Calculated properties

crystal	space group	theory	log-log slope of magnetic moment versus volume	bulk modulus under hydrostatic loading [GPa]	expt.
CrB	Pnma	DFT (r2SCAN)	7.27	204	CrB (Cmcm): bulk modulus 269 GPa (powder, X-ray diffraction under hydrostatic compression)